Computed values

r2SCAN meta-GGA predicts that LaScAs in P4/nmm has a volume of 25.0 A^3/atom. Stillinger-Weber (force field) predicts that Cd3Hg3S2Se4 in P1 has a volume of 26.9 A^3/atom. rev-vdW-DF2 gives the Pd-Cu-Mg compound PdCuMg2 in P4/mmm a volume of 16.1 A^3/atom. DFT (PBEsol) predicts that AlNbO4 in P21/c has a volume of 10.3 A^3/atom. DFT-LDA gives Ag4OSe in P4mm (remark: doubtful: it relaxed to a cell whose proportions differ from the given one's by over 8%) a volume of 19.0 A^3/atom. In experiments on unstrained SnCu (P63/mmc), the volume is 19.33 Å³/atom (diffraction). TM predicts that NiAs-type SnCu in P63/mmc (biaxially strained by +2.4% in the (10-10) plane) has a volume of 18.4 A^3/atom. DFT (PBEsol) predicts that barium tungsten oxide (Ba2WO5) in Pnma (uniaxial [001] strain of +3%) has a volume of 15.2 A^3/atom. HSE06 hybrid DFT predicts that lithium yttrium silver phosphide (LiYAg2P2) in P-3m1 has a volume of 17.5 A^3/atom. DFT-LDA gives CdCu in P-6m2 a volume of 15.0 A^3/atom. DFT (PBEsol) predicts that silver cadmium gallium telluride (AgCd2GaTe4) in I-42m (biaxially strained by +1% in the (001) plane) has a volume of 32.1 A^3/atom. SevenNet-l3i5 (machine-learned potential) predicts that indium aluminum arsenide (InAl3As4) in P3m1 has a volume of 25.1 A^3/atom. MACE-MPA-0 (machine-learned potential) gives the Pt-Au-Al compound PtAu2Al in I-4m2 a volume of 16.3 A^3/atom.